{"formula": "Hf3Pt2NiAl3", "sg": "P-62m, no. 189", "case": "uniaxial strain ε = +1.6% along [0001]", "xc": "r2SCAN meta-GGA", "volume per atom [Å^3/atom]": 17}
{"formula": "CaCo2Sn7", "sg": "I4/mmm, no. 139", "xc": "DFT (PBEsol)", "volume per atom [Å^3/atom]": 22}
{"formula": "IrMo7", "sg": "Fm-3m, no. 225", "xc": "r2SCAN meta-GGA", "volume per atom [Å^3/atom]": 16}
{"formula": "ZrNbMn2", "sg": "P4/mmm", "xc": "SevenNet-0 (machine-learned potential)", "volume per atom [Å^3/atom]": 15}
{"formula": "Ti2Ta2Ru2Co3Ni3", "sg": "P1, no. 1", "xc": "DFT (PBEsol)", "volume per atom [Å^3/atom]": 13}
{"formula": "C6H5FN2O2", "sg": "P21/c, no. 14", "experiment": "volume = 9.74 Å³/atom (120 K, diffraction)", "xc": "r2SCAN+D3(BJ)", "volume per atom [Å^3/atom]": 9}
{"formula": "CsCl-type PdAl", "case": "biaxial ε∥ = +0.8%, (001) plane", "xc": "HSE06 hybrid DFT", "remark": "doubtful: the k-mesh, or the interpolation on it, may be too coarse", "volume per atom [Å^3/atom]": 14}
{"formula": "CsRbMgCrH6", "sg": "P3m1, no. 156", "case": "NSP calculation", "xc": "DFT-LDA", "volume per atom [Å^3/atom]": 15}
{"formula": "zeta-FeZn13", "experiment": "volume = 14.66 Å³/atom (293 K, diffraction)", "xc": "HSE06 hybrid DFT", "volume per atom [Å^3/atom]": 14}
{"formula": "AsGa3N4", "sg": "Pmm2, no. 25", "xc": "DFT (PBEsol)", "volume per atom [Å^3/atom]": 12}
{"formula": "Sr2Pd2Al", "sg": "Fdd2, no. 43", "case": "biaxial ε∥ = +1%, (001) plane", "experiment": "unstrained Sr2Pd2Al (Fdd2): volume = 24.52 Å³/atom (293 K, diffraction)", "xc": "r2SCAN meta-GGA", "volume per atom [Å^3/atom]": 25}
{"formula": "SrCuO2", "sg": "Cmcm", "case": "-2% uniaxial strain along [010]", "xc": "r2SCAN+rVV10", "volume per atom [Å^3/atom]": 13}